1. ordered MnP₀.₅As₀.₅ [Pmn2₁], +3% biaxial strain in the (001) plane, other dimensions held: GGA-PBEsol magnetic moment 0.8 μB/atom
2. CaCo₂SnO₆ [R32]: MACE-MPA-0 (machine-learned potential) (remark: without LO-TO splitting) highest zone-center phonon 524 cm-1
3. MgTiO3 [R3c], on the lattice of MgSiO3: GGA-PBE static dielectric constant 18 [lab value: unstrained MgTiO3 (R-3): static permittivity = 17 (ceramic, at 1 MHz)]
4. LuTaP₂Cl₂ [R-3m], at 6 GPa: GGA-PBE volume 19 Å³/atom
5. NiBN₂ [P-3m1], at 8 GPa: rev-vdW-DF2 density of states within about 0.2 eV of the Fermi level 0.285 states/eV per atom
6. BiSb₃S₆, two-dimensional (2D) nanosheet: GGA-PBE calculated band gap 0.9 eV
7. PbSn [P6₃/mmc]: WC density of states within about 0.2 eV of the Fermi level 0.515 states/eV per atom, mean Fermi velocity 10.11 10⁵ m/s
8. beta-LiPb: GGA-PBEsol density of states within about 0.2 eV of the Fermi level 0.342 states/eV per atom, mean Fermi velocity 13.97 10⁵ m/s
9. AgCu₃O₂ [R-3m]: AM05 volume 14 Å³/atom
10. WCoNi2Si8 [P2/m]: SevenNet-l3i5 (machine-learned potential) lowest optical phonon at the zone centre (negative if imaginary) -45.67 cm⁻¹
11. 2H-silver nickelate [P6₃/mmc]: GGA-PBE lowest optical phonon at the zone centre (negative if imaginary) 42.28 cm⁻¹
12. RbLuAsI [R3m], at 4 GPa: GGA-PBEsol calculated smallest direct gap 1.706 eV
13. Au₂Te₂S, two-dimensional (2D) nanosheet: GGA-PBE work function 4.8 eV
14. Re2O4Cl5 [P1], +0.75% biaxial strain in the (001) plane: r²SCAN largest spin moment on one atom 0.783 μB
15. tantalum carbide [P6₃/mmc], at 3 GPa: r²SCAN (remark: doubtful: it includes the strain energy of another functional's geometry) enthalpy relative to the rocksalt structure 169.9 meV/atom
16. VReS4, sheet, -2% biaxial strain in its plane: GGA-PBEsol electron effective mass 0.58 m_e
17. Hf₃Co₃Ge₂Si [P-6]: GGA-PBEsol volume 14 Å³/atom
18. ZrNbCSi [R3m]: GGA-PBE density of states within about 0.2 eV of the Fermi level 0.707 states/eV per atom, mean Fermi velocity 3.409 10⁵ m/s
19. ordered ZnS₀.₅Se₀.₅ [P3m1]: HSE06@PBE calculated band gap 2.6 eV
20. L10 NiZn [P4/mmm], +0.5% uniaxial strain along [110]: GGA-PBEsol calculated band gap 0.0 eV
21. 4H-germanium [P6₃/mmc]: PET-OMat-S (machine-learned potential) volume 24 Å³/atom [lab value: Ge (Fd-3m): volume = 22.64 Å³/atom (298 K, diffraction)]
22. vanadium ditelluride, two-dimensional (2D) nanosheet, on the lattice of WTe2: revPBE magnetic moment 0.3 μB/atom
23. chalcopyrite zinc germanium arsenide, +1.5% uniaxial strain along [001]: PET-OMat-S (machine-learned potential) (remark: without LO-TO splitting) highest zone-center phonon 255 cm-1 [lab value: unstrained ZnGeAs2 (I-42d): highest zone-centre phonon = 276 cm⁻¹ (room-temperature micro-Raman)]
24. Na₂CoSnO₄ [C2/m], +2% biaxial strain in the (001) plane: r²SCAN (remark: doubtful) hole mass (harmonic mean over directions) 7.879 m_e
25. cesium silver indium chloride double perovskite, +4.5% biaxial strain in the (001) plane: GGA-PBE electron effective mass 0.39 m_e
26. ordered Si₀.₇₅Ge₀.₂₅O₂ [R-3], +3% biaxial strain in the (0001) plane: rigid-ion Morse (force field) energy relative to the unstrained cell 13.54 meV/atom, mean in-plane stress, positive in tension 7.984 GPa
27. LiScRu₂O₆ [I-42m]: WC volume 11 Å³/atom
28. cubic calcium titanate [Pm-3m]: GGA-PBEsol shear modulus (Hill average) 110.8 GPa, Young's modulus (Hill average) 278.1 GPa, elastic constant C11 366.2 GPa, elastic constant C12 100.8 GPa, elastic constant C44 98.22 GPa [lab value: CaTiO3 (perovskite, Pnma): shear modulus = 104 GPa]
29. CsRbZrI₆ [F-43m]: GGA-PBE bulk modulus 8 GPa
30. Pb2SrCaTi4O12 [I4/mmm]: LDA lowest optical phonon at the zone centre (negative if imaginary) -130.5 cm⁻¹
31. AuBiO₂ [P4mm], on the lattice of AgBiO2: PBE+D3(BJ) calculated band gap 0.0 eV
32. ordered In₀.₅Ga₀.₅Sb [Cm], Cm order with 56% unlike pairs: LDA calculated band gap 0.0 eV [lab value: In0.5Ga0.5Sb (alloy, F-43m): band gap = 0.34 eV]